Compound  Symmetry  experimental value  Functional  Formation energy [eV atom⁻¹]
ZnMgTe$_2$  P3m1, trigonal  -  r2SCAN+rVV10  -0.75
EuAl$_3$B$_4$O$_{12}$  C2, monoclinic  -  DFT (r2SCAN)  -2.99
YbNbO4  C2/c  -  DFT (r2SCAN)  -3.27
V$_2$Zn$_2$BaO$_8$  P$\bar{3}$, trigonal  -  DFT (r2SCAN)  -2.49
AlNiNd$_3$S$_7$  P6$_3$, hexagonal  -  DFT (r2SCAN)  -1.87
AlGaAsP  R3m, rhombohedral  -  DFT (r2SCAN)  -0.57
Ca2HfO4  Pbca  -  DFT (r2SCAN)  -3.49
Zn$_2$HgSe$_3$  Cc, monoclinic  -  r2SCAN+rVV10  -0.62
Sr2TmTaO6  P21/c  -  DFT (r2SCAN)  -3.52
Al$_2$Se$_3$O$_9$  P6$_3$/m, hexagonal  -  DFT (r2SCAN)  -1.69
ZnTiF6  R-3  -  DFT (r2SCAN)  -3.29
Ca$_2$Mn(PO$_4$)$_2$·2H$_2$O  P$\bar{1}$, triclinic  -  r2SCAN+U  -2.39
NaMg(SO4)F·2H2O  P21/m  -  DFT (r2SCAN)  -1.82
Sr$_2$NiSe$_3$O$_9$  P$\bar{1}$, triclinic  -  r2SCAN+U  -1.80
LuB$_2$C$_2$  P4/mbm, tetragonal  -  DFT (r2SCAN)  -0.48
HgZnSe2  Cm  -  r2SCAN+rVV10  -0.52
V$_2$Mg$_2$O$_7$  C2/c, monoclinic  V2Mg2O7 (phase not stated): formation enthalpy = -2836 kJ/mol (298 K)  DFT (r2SCAN)  -2.77
CrP$_3$O$_9$  Cc, monoclinic  -  r2SCAN+U  -2.42
K2PdP2  Cmcm  -  r2SCAN+rVV10  -0.62
RhAsO$_4$  I4$_1$md, tetragonal  -  DFT (r2SCAN)  -1.11
Li$_2$KBO$_3$  Pnma, orthorhombic  -  DFT (r2SCAN)  -2.33
NaY(PO4)F  C2/m  -  DFT (r2SCAN)  -3.21
CoZnLa$_2$O$_6$  R$\bar{3}$, rhombohedral  -  r2SCAN+U  -2.59
3R-TaS2  R3m  TaS2 (P63/mmc): formation enthalpy = -354 kJ/mol (powder, Kubaschewski's thermochemical tables)  r2SCAN+rVV10  -1.21
K2ZnF4  I4/mmm  -  DFT (r2SCAN)  -2.87
CoU  I2$_1$3, cubic  -  DFT (r2SCAN)  -0.13
CsUO2(NO3)3  R-3c  -  DFT (r2SCAN)  -1.29
Ba$_6$TeSe$_3$S$_2$  C2/m, monoclinic  -  r2SCAN+rVV10  -2.34
BiRbS$_2$  R$\bar{3}$m, rhombohedral  -  r2SCAN+rVV10  -0.93
Y$_2$CaO$_4$  Cmcm, orthorhombic  -  DFT (r2SCAN)  -3.61
Z-phase NbCrN  -  -  DFT (r2SCAN)  -0.82
SrBa$_2$Si$_6$O$_{12}$N$_2$  P$\bar{3}$, trigonal  -  DFT (r2SCAN)  -2.93